Calculated properties

Co3O5Sr2 [Cmmm, #65] by DFT (LDA) → density of states within about 0.2 eV of the Fermi level 0.932 states/eV per atom, spin polarisation near the Fermi level -71.34 %, largest spin moment on one atom 1.914 μB
C4Cr2TaTi [R-3m, #166], fixed ZrTaCr2C4 cell by HLE17 → net magnetic moment 0.58 μB/atom
C6H8O4 [P1], at 4 GPa by DFT (LDA) (remark: doubtful) → mean electron effective mass 2.41 m_e
ordered Ba0.25Sr0.75O2 [Pmm2, #25], +1.12% shear deformation between [001] and [100] by hybrid DFT (HSE06) → calculated smallest direct gap 4.588 eV, median energy of the optical transitions 11.48 eV
HS2V [R3m, #160] by rVV10 (remark: without LO-TO splitting) → highest zone-center phonon frequency 1221 cm-1
orthorhombic bismuth triselenide by DFT (r2SCAN) → volume 29.7 Å³/atom; vs experiment: volume = 28.11 Å³/atom (diffraction)
FeLa2LiO6 [R-3, #148], uniaxial strain ∥ [0001]: -1.5% by hybrid DFT (HSE06) (remark: not the ground state) → net magnetic moment 0.30 μB/atom
Ag3Br8Cu [R-3m, #166], under 4 GPa pressure by hybrid DFT (HSE06) → calculated band gap 0.00 eV
LaOs2Hg2C [P4/mmm] by DFT (LDA) (remark: without LO-TO splitting) → highest zone-center phonon frequency 487 cm-1
Ni2Ti2Zn3 [C2/m, #12] by DFT (r2SCAN) → calculated band gap 0.00 eV
CdCoRuV [P4mm, #99] by mBEEF → volume 14.0 Å³/atom
IrPt3W4 [Fmm2, #42], uniaxial strain ∥ [010]: -0.8% by PET-OMat-S (machine-learned potential) → energy relative to the unstrained cell 1.508 meV/atom, uniaxial stress, positive in tension -3.964 GPa
Ge3S3Sc2Te3 [R3m, #160] by rVV10 → formation energy -0.76 eV/atom
BaPb2Te3 [P-3m1], +1% biaxial strain in the (0001) plane, other dimensions held by DFT (LDA) → mean electron effective mass 0.17 m_e
AgAl2S4 [P-42m, #111], +0.5% (001) biaxial strain by optB88-vdW → density of states within about 0.2 eV of the Fermi level 0.602 states/eV per atom, energy relative to the unstrained cell 0.331 meV/atom, mean in-plane stress, positive in tension 0.414 GPa
CdPbF6 [R-3] by r2SCAN+D3(BJ) → formation energy -2.16 eV/atom
F6IrNaRb [P312, #149] by SevenNet-0 (machine-learned potential) → bulk modulus 21 GPa
C5H10CdN4O4S2 [P212121, #19], under 2 GPa pressure by r2SCAN+D3(BJ) → longest distance from C to its first shell of neighbours 1.325 Å, change in volume -7.599 %
MnS4Y2 [Fd-3m, #227], uniaxial strain ∥ [001]: +2% by DFT (PBEsol) → mean electron effective mass 0.23 m_e
Y3Tl [Pm-3m], +1.5% biaxial strain in the (111) plane, other dimensions held by DFT (r2SCAN) → density of states within about 0.2 eV of the Fermi level 1.557 states/eV per atom, mean Fermi velocity 2.210 10⁵ m/s, energy relative to the unstrained cell 4.823 meV/atom, mean in-plane stress, positive in tension 1.623 GPa
Ge2PbSn [Cc, #9] by SevenNet-0 (machine-learned potential) → bulk modulus 42 GPa
silver aluminum disulfide [P3m1, #156] by DFT (PBEsol) → calculated smallest direct gap 1.887 eV; vs experiment: AgAlS2 (I-42d): band gap = 3.13 eV (single crystal, room-temperature gap)
WSi3C4 [R3m] by DFT (r2SCAN) → density of states within about 0.2 eV of the Fermi level 0.205 states/eV per atom
AlNb4 [Fmmm, #69], uniaxial strain ∥ [001]: +1.5% by DFT (PBEsol) → density of states within about 0.2 eV of the Fermi level 0.967 states/eV per atom, energy relative to the unstrained cell 2.100 meV/atom, uniaxial stress, positive in tension 2.642 GPa